* Nb2P [Pnma, No. 62]: r2SCAN volume 15.8 Å³ per atom [measured: Nb2P (Pmma): volume = 15.89 Å³/atom (diffraction)]
* Ba2IrLaO6 [C2/m, No. 12], (001) biaxial strain, ε = -1%: PBEsol volume 15.4 Å³ per atom
* MoNO2Sr [P4/mmm, No. 123]: PBEsol volume 12.3 Å³ per atom
* S4Se4TiZr3 [P3m1, No. 156]: MACE-MPA-0+D3(BJ) (machine-learned potential) volume 22.6 Å³ per atom
* O2SbTi3 [P-3m1, No. 164], at 12 GPa: SOGGA11 volume 12.4 Å³ per atom
* MgMnNZn2 [P4/mmm, No. 123]: MACE-MPA-0 (machine-learned potential) (remark: not the ground state) volume 13.9 Å³ per atom
* La2Ni4ZnGa3 [P-4m2], +2.4% uniaxial strain along [110]: MACE-MPA-0 (machine-learned potential) volume 17.8 Å³ per atom
* NbPt3S3Se5 [P3m1, No. 156], +0.75% axial strain in the [0001] direction: rVV10 volume 21.5 Å³ per atom